## rhombohedral CuGaPCl (R3m, no. 160), +4.5% axial strain in the [0001] direction
PET-MAD-S 1.6 (machine-learned potential) results
elastic strain energy: 12.64 meV atom⁻¹
uniaxial stress σ (positive in tension): 4.487 GPa

## tetragonal Fe2Co3Ag3 (P4mm, no. 99), -0.75% axial strain in the [001] direction
r2SCAN+rVV10 results
net magnetic moment μ: 1.4 μB per atom

## rhombohedral Y6ScGaN8 (R-3m, no. 166)
PET-OMAD-S (machine-learned potential) results
bulk modulus K: 170 GPa

## tetragonal InSr2NbO6 (P4/mmm, no. 123)
DFT-PBEsol results
ρ: 5.821 g/cm3
mean nearest-neighbour (NN) spacing: 2.143 angstrom
cell length a: 4.073 angstrom
cell parameter along the c axis: 8.237 angstrom
mean bond length between the Sr site and its 12 nearest neighbours: 2.901 angstrom

## tetragonal Sr2HfRuO6 (I4/m, no. 87), +0.8% axial strain in the [100] direction
RPBE results
volume per atom: 14 Å^3/atom

## monoclinic TaNb2CN2 (C2/m, no. 12), P = 8 GPa
DFT-PBE results
cell length a: 16.27 angstrom
b-axis lattice constant: 3.111 angstrom
cell parameter along the c axis: 5.377 angstrom
ρ: 10.52 g/cm3
mean nearest-neighbour (NN) spacing: 2.191 angstrom
shortest bond length from C to its first coordination sphere: 2.175 angstrom

## trigonal GeSi3C4 (P3m1, no. 156)
DFT-PBEsol results
cell length a: 3.114 angstrom
cell parameter along the c axis: 10.20 angstrom
ρ: 3.973 g/cm3
mean nearest-neighbour (NN) spacing: 1.894 angstrom
shortest bond length from Ge to its first coordination sphere: 1.931 angstrom
distance from Ge to its farthest first-shell neighbor: 1.990 angstrom

## tetragonal RbCuO (I4/mmm, no. 139), initial space group I4/mmm
MACE-MPA-0 (machine-learned potential) results
volume per atom: 23 Å^3/atom
experimental value: volume = 22.04 Å³/atom (diffraction)

## cubic PdSi (P213, no. 198)
MACE-MPA-0 (machine-learned potential) results
bulk modulus K: 116 GPa

## trigonal PtPdNi2Si2 (P3m1, no. 156)
PET-OMat-S (machine-learned potential) results
volume per atom: 13 Å^3/atom

## tetragonal SiGe2C (P-4m2, no. 115)
PET-MAD-S 1.6 (machine-learned potential) results
volume per atom: 16 Å^3/atom

## rhombohedral CuGaSn2O6 (R3, no. 146)
DFT-PBEsol results
remark: doubtful
density of states N(E) averaged over approximately EF ± 0.2 eV: 0.165 states/eV per atom

## BaCaAu2Si2 (Pmm2), -4.5% uniaxial strain along [001]
PET-OMAD-S (machine-learned potential) results
volume per atom: 24 Å^3/atom

## Co3Ni2Si10 (I4/mmm)
MACE-MPA-0 (machine-learned potential) results
volume per atom: 13 Å^3/atom

## orthorhombic Ga2AlPAs2 (Imm2, no. 44), +2.4% axial strain in the [001] direction
HSE06@PBE results
calculated energy gap: 1.7 eV

## W2MoO9 (Cmmm)
DFT-r2SCAN results
remark: doubtful: it includes the strain energy of another functional's geometry
E_form: -2.2 eV atom⁻¹

## orthorhombic La2Ni2Ga3Al (Amm2, no. 38), +3% (010) biaxial strain
DFT-PBEsol results
volume per atom: 20 Å^3/atom

## GeSiO4 (C2/m)
DFT-r2SCAN results
volume per atom: 9 Å^3/atom

## SnBi2Te4, 2D sheet
vdW-DF-C09 results
E_vac − E_VBM: 5.2 eV

## Ga4Te2SeS, 2D sheet
DFT-PBEsol results
calculated lowest direct bandgap: 1.478 eV

## PtTe2, sheet
DFT-r2SCAN results
calculated energy gap: 0.8 eV

## YNbO4 (P2/c)
WC results
harmonic average of the effective mass of holes over crystal directions: 1.701 m0

## trigonal HfZrTiTe6 (P3m1, no. 156), -0.75% (0001) biaxial strain
DFT (LDA) results
calculated energy gap: 0.0 eV

## orthorhombic Sc2InN3 (Immm, no. 71)
DFT-PBEsol results
calculated energy gap: 1.1 eV